Simulation summary

GaN (wurtzite), Zn content 8.33% and Ti content 8.33% of cation sites, stress-free, one quasi-random Ga40Zn4Ti4N48 cell
functional: r2SCAN+rVV10
volume per cation: 22.88 Å^3
axial ratio: 1.619
average internal cell parameter u, in units of c: 0.3781

Al3Lu (Pm-3m), chlorine substitutional on lutetium
functional: DFT-r2SCAN
ΔV_rel, 216-site supercell: 3.7 Å^3
nearest defect atom–Al distance: 2.88 Å
Bader net charge of the chlorine atom forming the defect: -1.04 e

alpha-quartz silica, complex of a magnesium substitutional on silicon and a tin substitutional on silicon, net spin 1 μB at charge +1 and 0 μB at charge 0
functional: DD-r2SCAN
remark: it has rearranged away from the named sites; the same atoms are lower as another defect; such values missed their lab check
Eem^vert (e⁻ capture, initial q = +1): 5.27 eV
optical ionization energy (vertical) for electron detrapping from charge 0: 9.40 eV
vertical photoluminescence energy for hole capture at charge 0: 1.18 eV
vertical excitation energy from the VBM to the defect level, initial charge state +1: 5.31 eV

Mn on W's site beside a vacancy of Se in free-standing monolayer 2H-WSe2
functional: r2SCAN+rVV10
q at EF = E_VBM + Eg/2: 0.00 e

Re2C (P6_3/mmc)
functional: DFT-r2SCAN
a-axis length: 2.846 Å
c-axis length: 9.845 Å
experiment: a = 2.842, c = 9.858 Å (powder XRD)

Cu2O(100) with 5.6 bridging OH/nm² (model of native copper oxide), reaction O-H* + Ru(tmm)(CO)3 → O-Ru(CO)3(tmm·H)* (Ru(tmm)(CO)3 = tricarbonyl(trimethylenemethane)ruthenium) at a full inhibitor layer of 3-hexyne (bound by hexyne + H* → C6H11*; 2.8 per nm²), less one molecule per cell,, 1.43 nm² cell, gas at 10 Pa
functional: transition-state theory on rev-vdW-DF2//r2SCAN+rVV10
remark: not checked against measurements; the product can fall back, so it assumes a further step that takes 1 s; with estimated vibrations
log10 of the net turnover frequency in s⁻¹ at 150 °C, neglecting competing reactions: -18.0
log10 of the net turnover frequency in s⁻¹ at 250 °C, neglecting competing reactions: -17.2
log10 of the net turnover frequency in s⁻¹ at 350 °C, neglecting competing reactions: -16.7

elementary step AlH(CH3)I* + * → Al(CH3)I* + H* on Al3Ta(110) with Al termination
functional: harmonic transition-state theory on rev-vdW-DF2
remark: this method missed its lab check on barriers
log10(k1/s⁻¹), forward step, T = 200 °C: 7.0
log10(k1/s⁻¹), forward step, T = 300 °C: 8.2
log10(k1/s⁻¹), forward step, T = 400 °C: 9.1
log10 of the reactive sticking probability at 300 °C: 0.0

gas-phase reaction BH2(iPr) → BH + C3H8
functional: ωB97M(2)//PBE0-D3(BJ)
remark: not checked against measurements
reaction enthalpy ΔHr at T = 298 K: 352.9 kJ mol⁻¹

adsorbate-free Ru(0001) against model SiOCH (methylated a-SiO2, 2.8 Si-bound CH3 and 1.4 OH per square nanometre), initial uptake of bis(ethylcyclopentadienyl)ruthenium after the inhibitor 1,3-dimethylimidazol-2-ylidene (100 Pa; a full layer wherever it stays), precursor at 10 Pa
functional: transition-state theory on r2SCAN+rVV10 (no better than guessing on published processes)
remark: this method missed its lab check on sticking probabilities; first steps on ideal surfaces, not a film's selectivity; one patch of a glass that a learned potential made; the limits are for a further step that takes 1 s or no time; the slab may have a lower form; this approach missed its lab check on selectivity; uptake on Ru(0001) is rough; uptake on SiOCH may be too high
lower bound on log10(r_uptake on Ru(0001) / r_uptake on SiOCH) at 150 °C: -9.8
upper bound of log_10(r_Ru(0001)/r_SiOCH), r = uptake rate, at 150 °C: -5.8

H at the Σ7 (321)[-111] symmetric tilt grain boundary in fcc Ir, one solute atom per 0.83 nm²
functional: DFT-PBEsol
remark: only its sign in r2SCAN was checked against measurements
Δ(2γ_int) per solute atom in the Rice-Wang model, solute at its most stable site on either fracture surface (negative = embrittling): -1.05 eV

polar Pca2₁ ZrO2 containing Sc on 6.25% of cation sites together with compensating O-site vacancies on 1.56% of O sites, (111) film at -3% biaxial strain, one quasi-random Zr30Sc2O63 cell, uniform polarization reversal with the polar and spacer layers swapping roles
functional: r2SCAN+rVV10
transition-state cell volume normalized per cation site: 33.02 Å^3
calculated band gap (at the transition state): 4.0 eV

aqueous [TiCl3(H2O)3]⁺, octahedral, singlet
functional: ωB97M-V/SMD//B3LYP-D4 with no outer waters
Wiberg bond index (WBI) between Ti and Cl: 1.04
lowest Ti–O(H2O) WBI: 0.36
Ti–H₂O Wiberg bond order (highest value): 0.37

a free-standing (101) film of 8 cation layers cut from polar orthorhombic (Pca21) ZrO2, polar axis c, with 3 H2O taken up on each face per 37 Å² cell
functional: r2SCAN+rVV10
remark: this method missed its lab check; includes the effect of the field from its faces' net charge; it may have no barrier to the lower form; only metastable
binding energy per adsorbed H2O relative to the pristine film (negative for favorable binding): -1.577 eV

Rh self-diffusion along the Σ3 (111)[1-10] symmetric tilt grain boundary in fcc Rh
functional: RPBE
remark: the same calculation in r2SCAN missed its lab check
energy of formation of a Rh vacancy: 1.53 eV
formation energy of the Rh self-interstitial atom (SIA): 5.90 eV

ruthenium aluminide (Pm-3m), unsupported (100) film with a thickness of 1.04 nm, made, 7 atomic layers, both faces Al-terminated, with 5.6 O atoms/nm² adsorbed in an ordered layer on the top face, 300 K, current along [011]
functional: PBEsol on rescaled r2SCAN geometries
remark: not checked against measurements
width-normalized ballistic conductance: 9.66 G₀/nm
ballistic Landauer conductance per cross-sectional area G/A: 0.719 ×10¹⁵ S/m²
ballistic conductance per unit area relative to bulk: 0.524
σ/σ_bulk in the constant relaxation time approximation with τ = τ_bulk: 0.472
ballistic conductance normalised by that of the bare film for the same transport direction: 0.920

tungsten (Im-3m), solute element Cu at the (110)-oriented free surface, unreconstructed, with the step along [1-11], on the vicinal (5 4 -1) surface with terraces 11.6 Å wide, one Cu per 8.2 Å of step, with Cu in place of a step-edge W atom
functional: DFT-PBEsol
remark: converged only to about 0.04 eV
work function change relative to the clean surface: -0.05 eV